DFT results

Q: What does DFT-r2SCAN give for Fe2Sn (P-3m1) (remark: doubtful)?
A: The heat of formation is 0.22 eV/atom.

Task: estimate the DFT-PBEsol result for HfNb2Si2C5 (R3m) (-4.5% biaxial strain in the (0001) plane).
Answer: average DOS within approximately ±0.2 eV of the Fermi level 0.444 states/eV per atom, strain energy 65.07 meV atom⁻¹ and average in-plane stress (σxx + σyy)/2 (tensile > 0) -19.08 GPa

Task: estimate the DFT-r2SCAN result for trigonal zirconium molybdenum selenide ZrMo₂Se₈ (P3̄m1, trigonal).
Answer: average electron effective mass 0.72 m₀

Q: What does TASK give for cubic Ag₂HfSeO₆ (Fm3̄m, cubic) (in the unit cell of Ag₂HfTeO₆)?
A: The average electron effective mass is 0.47 m₀.

In experiments on TiS (P63/mmc), the density is 4.46 g/cm³.
Q: What does DFT-r2SCAN give for tetragonal titanium sulfide TiS (I4₁md, tetragonal)?
A: The density ρ is 4.471 g cm⁻³, the mean nearest-neighbour (NN) spacing is 2.477 Å, the a is 3.233 Å, the length of lattice vector c is 11.36 Å and the ⟨dNN⟩ (Ti site, 6-fold coordination) is 2.479 Å.

Task: estimate the vdW-DF-cx result for rhombohedral barium molybdenum oxide Ba₃Mo₂O₉ (R3̄m, rhombohedral).
Answer: shear modulus (VRH average) 63.56 GPa, VRH Young's modulus 160.1 GPa, elastic stiffness coefficient c11 225.5 GPa, elastic stiffness coefficient c12 72.43 GPa and elastic stiffness coefficient c13 59.33 GPa

Q: What does PET-OMat-S (machine-learned potential) give for orthorhombic Hf₂Ni₂SiGe₃ (Amm2, orthorhombic) (remark: without LO-TO splitting)?
A: The top zone-centre optical mode is 450 cm^-1.

Task: estimate the DFT-PBEsol result for tetragonal potassium aluminum selenide KAlSe₂ (I4/mcm, tetragonal) (biaxially strained by -1.2% in the (001) plane) (remark: doubtful).
Answer: harmonic average of the effective mass of holes over crystal directions 0.757 m₀

Experimentally, FeAl (Pm-3m) has an ordered moment of 0 μB (for Fe).
Q: What does MN15-L give for cubic Fe-Al compound FeAl (Pm3̄m, cubic)?
A: The average DOS within approximately ±0.2 eV of the Fermi level is 1.235 states/eV per atom, the mean Fermi velocity ⟨vF⟩ is 3.149 10⁵ m/s, the spin polarisation in the vicinity of the Fermi level is -79.80 % and the maximum spin magnetic moment on a single atom is 2.424 Bohr magnetons.

Q: What does DFT-PBEsol give for orthorhombic ruthenium zinc phosphide Ru₆Zn₅P (Immm, orthorhombic)?
A: The bulk elastic modulus is 204 GPa.

Measurements on TaSi2 (P6422) find a bulk modulus of 192.5 GPa (295 K, resonant ultrasound spectroscopy).
Task: estimate the PET-OMat-S (machine-learned potential) result for C40 TaSi₂ (P6₄22, hexagonal).
Answer: bulk elastic modulus 180 GPa

Task: estimate the HISS result for CoIn2 (Fddd) (+1.5% uniaxial strain along [001], other dimensions held).
Answer: calculated bandgap energy 0.00 eV

Task: estimate the DFT-PBEsol result for cubic barium aluminum niobium oxide Ba₂AlNbO₆ (Fm3̄m, cubic) (biaxially strained by +1% in the (111) plane) (remark: doubtful: the result may have an error that comes from the set-up or the analysis).
Answer: average electron effective mass 1.00 m₀

Task: estimate the DFT-HSE06 result for La6Zn4CdSi (Cmmm).
Answer: calculated bandgap energy 0.00 eV

Task: estimate the DFT-HSE06 result for tetragonal magnesium cadmium zinc oxide MgCdZn₂O₄ (I4̄m2, tetragonal).
Answer: calculated bandgap energy 1.81 eV

Q: What does LAK give for trigonal Ge₃Pb₄C₅ (P3m1, trigonal)?
A: The calculated bandgap energy is 0.00 eV.